DFT results

| Compound | Space group | System | experiment | Theory | Remark | Volume [Å³/atom] |
|---|---|---|---|---|---|---|
| SnSiGe2 | P3m1 | -1.5% biaxial strain in the (0001) plane | - | PET-OMat-S (machine-learned potential) | - | 25.2 |
| SnMgO2 | P4mm | - | - | DFT (LDA) | - | 16.6 |
| AuIn₂Sb₂ (gold indium antimonide) | P1̄, no. 2 | +0.75% biaxial strain in the (001) plane | - | DFT-PBEsol | - | 24.8 |
| cubic perovskite SrZrO₃ | - | at 7.5 GPa | SrZrO3 (Pnma) at ambient pressure: volume 13.79 Å³/atom (diffraction) | DFT-PBE | - | 13.9 |
| ZrNbN2 | Imma | -0.5% uniaxial strain along [100] | - | DFT-r2SCAN | - | 11.3 |
| half-Heusler TaFeSb | - | - | - | DFT-PBE | - | 17.6 |
| CrZrCN | R3m, no. 160 | - | - | DFT-PBEsol | not the ground state | 10.4 |
| Pb₅Se₂Te₃ | C2/m, no. 12 | -1% biaxial strain in the (001) plane | - | DFT (LDA) | - | 29.6 |
| ScInN₂ (scandium indium nitride) | R3̄m, no. 166 | -3.6% biaxial strain in the (0001) plane | - | PET-OMat-S (machine-learned potential) | - | 11.6 |
| SnReS₄ (tin rhenium sulfide) | P2/m, no. 10 | at 4 GPa | - | r2SCAN+rVV10 | - | 18.7 |
| HfZrS₄ (hafnium zirconium sulfide) | Pc, no. 7 | - | - | DFT-PBEsol | - | 19.3 |
| Ta₂NbMoP₄ (tantalum niobium molybdenum phosphide) | P3m1, no. 156 | +3% biaxial strain in the (0001) plane | - | DFT-PBEsol | - | 15.8 |